First-principles data

IrPTe (P213) was studied in r²SCAN, where its compression modulus equals 168 GPa. the AlMgSiAs₃ (310) surface (C222₁) was studied in r²SCAN, where its surface energy γ equals 0.75 J/m^2. CoAsTe (P2₁3) was studied in r²SCAN+rVV10, where its net spin moment equals 0.00 μB per atom. Within rev-vdW-DF2, thallium lead oxide (Tl₂PbO₂) (Cm) is found to have a net spin moment of 0.00 μB per atom. Experiment gives WSi2 (I4/mmm) a volume of 13.48 Å³/atom (diffraction). Within rev-vdW-DF2, tungsten silicide (WSi₂) (P6₃/mmc) is found to have a mean atomic volume of 15.7 Å3/atom. Within HSE, Nb₃TaB₄O₁₆ (P4̄m2) is found to have a calculated electronic band gap of 4.44 eV. Within r²SCAN, ruthenium zinc silicide (Ru₄ZnSi₃) (Im3̄m) is found to have a net spin moment of 0.00 μB per atom. Within r²SCAN, potassium indium tungsten oxide (KInW₂O₈) (P3̄m1) is found to have a compression modulus of 37 GPa. Within strained cells' levels (r²SCAN, without spin-orbit coupling), thallium indium gallium telluride (Tl₂InGaTe₄) (I4̄2m) (temperature: 600, bands: hse06, carriers: electrons, doping: 19) is found to have an electron deformation potential of 1.3 eV. Within r²SCAN, barium iridium germanide (Ba₂Ir₂Ge) (Immm) is found to have a volumetric mass density of 9.76 g/cm^3, an energy relative to competing phases of 184 meV atom⁻¹, a cohesive energy of 4.80 eV atom⁻¹ and a DOS at E_F of 0.66 per eV per atom. Within r²SCAN, MgZn2-type Cd₂Ca is found to have a compression modulus of 47 GPa. Within r²SCAN, Ba3AgBi4O12 (Im-3) is found to have a smallest eigenvalue of the plasma frequency tensor of 3.86 eV, a plasma frequency anisotropy ω_p,mid/ω_p,max along the principal axes of 1, a solar-weighted absorptance of a planar surface of 52 %, a visible light transmittance of a film 10 nm thick of 92 %, a plasmonic FOM (−Re ε/Im ε) at 633 nm of 0.00 and an optical reflectance for 633 nm light of 1 %. Mn2PdRhTe2 (P-4m2) was studied in r²SCAN, where its volumetric mass density equals 7.91 g/cm^3, its energy relative to competing phases equals 60 meV atom⁻¹, its cohesive energy equals 3.89 eV atom⁻¹ and its DOS at E_F equals 0.23 per eV per atom. TlPb2InSe4 (Cmmm) was studied in r²SCAN, of the electrons alone, at long wavelengths, where its Δn equals 0.233 and its RI equals 3.749. the AlFePrNaO₆ (112) surface (P2₁/m) was studied in r²SCAN, where its surface energy γ equals 1.41 J/m^2. Within r²SCAN, scandium zirconium nitride (Sc₃Zr₂N₅) (R3̄m) is found to have a mean atomic volume of 11.6 Å3/atom. Within B3LYP, titanium tin oxide (Ti₉Sn₄O₂₆) (C2/m) is found to have a high-frequency dielectric constant ε_∞ of 4.69, a lowest Γ-point optical vibrational wavenumber of -83 cm⁻¹ and a maximum zone-center phonon frequency with LO-TO splitting of 783 cm⁻¹. Sn₄CuNi₄Ti₃Sc₂Sb (Imm2) (temperature: 300) was studied in Boltzmann equation in r²SCAN, where its r²SCAN-calculated mean κ_ph at room temperature equals 9.1 W/(m·K), its worst-direction phonon thermal conductivity k_ph at room temperature (Boltzmann transport, r2SCAN) equals 7.63 W/(m·K), its κ_ph anisotropy ratio (max/min, 300 K, r2SCAN-BTE) equals 1.33, its mean phonon Γ/ω at room temperature (r2SCAN BTE) equals 0.57 % and its coherence fraction κ_C/(κ_P + κ_C) at room temperature from r2SCAN BTE calculations equals 4.09 %. Within r²SCAN+U, NbVO5 (P21/c) is found to have a mean atomic volume of 16.3 Å3/atom. Within r²SCAN, the Ta₂AlGaNa₄O₁₀ (010) surface (Pmc2₁) is found to have a surface energy γ of 1.13 J/m^2. TbReCo intermetallic (Imma) was studied in r²SCAN, quasi-harmonic to first order, where its r2SCAN-calculated average linear thermal expansivity at room temperature equals 8.2 ppm/°C, its mean linear CTE (300–1000 K, r2SCAN) equals 8.5 ppm/°C, its Grüneisen γ (300 K, r²SCAN) equals 1.47 and its α_V B_T (300 K, r²SCAN) equals 3.45 MPa/K. Ge₂Te₃ (P3̄1m) was studied in Boltzmann transport with scattering in proportion to the density of states (r²SCAN's bands fitted to HSE06's, with spin-orbit coupling), where its Seebeck coefficient at 600 K and an electron concentration of 10²¹ cm⁻³ with a scattering rate proportional to the density of states equals -16 μV K⁻¹ and its Seebeck coefficient at 600 K and a hole concentration of 10²¹ cm⁻³ with a scattering rate proportional to the density of states equals 21 μV K⁻¹. bismuth titanium oxide (Bi₁₂TiO₂₀) (I23) (carriers: electrons) was studied in HSE, where its minimum direct CB1–CB2 splitting near the conduction band bottom (HSE06, SOC neglected, up to 5 eV) equals 0.00 eV. Within r²SCAN+rVV10, Ru2HfGe (Fm-3m) is found to have a calculated electronic band gap of 0.00 eV.